{"formula": "AgNiSb2", "sg": "P-3m1, trigonal", "xc": "AM05", "enthalpy of formation [eV atom⁻¹]": -0.15}
{"formula": "LaSc2Zn", "sg": "P4mm, tetragonal", "xc": "PET-OMat-S (machine-learned potential)", "c44 [GPa]": 32.63, "Poisson's ratio (Voigt–Reuss–Hill average)": 0.297, "longitudinal acoustic velocity (polycrystalline average) [km s⁻¹]": 4.001, "shear sound speed (polycrystalline) [km s⁻¹]": 2.151, "Debye temperature derived from elastic moduli [K]": 243.5}
{"formula": "TiV2Ru", "sg": "Immm, orthorhombic", "xc": "PET-MAD-S 1.6 (machine-learned potential)", "enthalpy of formation [eV atom⁻¹]": -0.41}
{"formula": "Sc2SbAsO6", "sg": "R3m, rhombohedral", "case": "+0.8% biaxial strain in the (10-10) plane", "xc": "HSE", "unit cell dimension c [angstrom]": 15.30, "volumetric mass density [g/cm³]": 4.279, "⟨dNN⟩ [angstrom]": 1.923, "shortest center-to-vertex distance in the Sb coordination polyhedron [angstrom]": 1.988, "d_max from Sb to its first coordination shell [angstrom]": 1.988, "ε⊥ (normal to the (10-10) plane) [%]": -0.634}
{"formula": "RbK4AuSb2", "sg": "R-3m, rhombohedral", "xc": "r²SCAN", "minimum optical phonon frequency ω_min at the Γ point (imaginary modes negative) [1/cm]": 37.80, "average high-frequency dielectric constant": 5.973, "mean long-wavelength refractive index": 2.444}
{"formula": "CMo2", "sg": "P-3m1, trigonal", "xc": "r²SCAN+rVV10", "electronic DOS in a window of about ±0.2 eV centered on the Fermi energy [states/eV per atom]": 0.462, "average Fermi velocity [10⁵ m/s]": 6.562}
{"formula": "gamma-magnesium orthogermanate", "xc": "r²SCAN", "static dielectric constant κ": 8.0}
{"formula": "Ca2In2O5", "sg": "I-42m, tetragonal", "xc": "r²SCAN", "volumetric mass density [g/cm³]": 4.902, "⟨dNN⟩ [angstrom]": 2.143, "unit-cell edge length a [angstrom]": 5.091, "unit cell dimension c [angstrom]": 10.19, "avg. NN distance at the Ca site (6 neighbors) [angstrom]": 2.437}
{"formula": "Mo2Si", "sg": "I4/mcm, tetragonal", "case": "+1.8% shear strain between [100] and [001]", "xc": "HSE", "remark": "without LO-TO splitting", "top zone-centre optical mode [1/cm]": 476}
{"formula": "K4InI3Br2", "sg": "C2/m, monoclinic", "xc": "SevenNet-l3i5+D3(BJ) (machine-learned potential)", "V/N [Å3/atom]": 39.7}
{"formula": "Pt3Pd", "sg": "I4/mmm, tetragonal", "xc": "r²SCAN", "electronic DOS in a window of about ±0.2 eV centered on the Fermi energy [states/eV per atom]": 1.735, "average Fermi velocity [10⁵ m/s]": 3.177}
{"formula": "CoMn", "sg": "R-3m, rhombohedral", "xc": "MEAM (force field)", "minimum optical phonon frequency ω_min at the Γ point (imaginary modes negative) [1/cm]": 77.21}
{"formula": "Zr3PdAl3Ge2", "sg": "P-62m, hexagonal", "xc": "PET-OMat-S (machine-learned potential)", "G_Hill [GPa]": 23.49, "modulus of elasticity (Hill average) [GPa]": 65.94, "c11 [GPa]": 126.8, "c12 [GPa]": 120.0, "c13 [GPa]": 86.45, "c33 [GPa]": 192.0}
{"formula": "ordered Sn0.4Ge0.6Se0.2Te0.8", "sg": "R3m, rhombohedral", "case": "-1.6% biaxial strain in the (11-20) plane", "xc": "revPBE0+SOC", "calculated band gap Eg [eV]": 0.68}
{"formula": "Ti2Ir2BiSb", "sg": "P-4m2", "xc": "PET-OMAD-S (machine-learned potential)", "remark": "without LO-TO splitting", "top zone-centre optical mode [1/cm]": 265}
{"formula": "SrNi2As2", "sg": "I4/mmm", "case": "+3% biaxial strain in the (100) plane", "xc": "optB86b-vdW", "electronic DOS in a window of about ±0.2 eV centered on the Fermi energy [states/eV per atom]": 0.627, "E_strain [meV/atom]": 13.42, "direction-averaged in-plane stress σip (positive for tension) [GPa]": 3.840}
{"formula": "SrIn2S4 (strontium thioindate)", "sg": "I422, tetragonal", "xc": "GGA-PBEsol", "enthalpy of formation [eV atom⁻¹]": -1.04}
{"formula": "Fr2NbSeCl5", "sg": "I4mm, tetragonal", "case": "-3% uniaxial strain along [001]", "xc": "GGA-PBEsol", "minimum optical phonon frequency ω_min at the Γ point (imaginary modes negative) [1/cm]": 33.77, "average high-frequency dielectric constant": 3.676, "mean long-wavelength refractive index": 1.917}
{"formula": "4H-gallium monoselenide", "case": "+2% uniaxial strain along [11-20]", "xc": "HSE06+D3(BJ)", "calculated band gap Eg [eV]": 1.67, "measured": "GaSe (P63mc): band gap = 2.3 eV (film, 3 layers, 77 K, scanning tunnelling spectroscopy)"}
{"formula": "ordered In0.2Ga0.4Al0.4As", "sg": "I-4m2, tetragonal", "xc": "PET-OMAD-S (machine-learned potential)", "G_Hill [GPa]": 32.65, "modulus of elasticity (Hill average) [GPa]": 83.51, "c11 [GPa]": 113.4, "c12 [GPa]": 26.84, "c13 [GPa]": 48.36, "c33 [GPa]": 91.97}
{"formula": "AsOF", "sg": "Pna2_1, orthorhombic", "case": "+3% uniaxial strain along [001]", "xc": "r²SCAN50", "calculated Eg^dir [eV]": 8.489}
{"formula": "GaAl2B2N5", "sg": "R3m, rhombohedral", "xc": "r²SCAN", "harmonic average of the effective mass of holes over crystal directions [m_e]": 0.777}
{"formula": "ordered MgSi0.5Ge0.5As2", "sg": "I-4, tetragonal", "xc": "r²SCAN", "volumetric mass density [g/cm³]": 3.884, "⟨dNN⟩ [angstrom]": 2.433, "unit-cell edge length a [angstrom]": 5.934, "unit cell dimension c [angstrom]": 10.90, "avg. distance from Si to its 4 NNs [angstrom]": 2.359, "avg. distance from Ge to its 4 NNs [angstrom]": 2.441}
{"formula": "Rb2La2SSe3", "sg": "P3m1", "case": "on the lattice of Cs2La2SSe3", "xc": "evGW0@r²SCAN", "calculated band gap Eg [eV]": 3.72}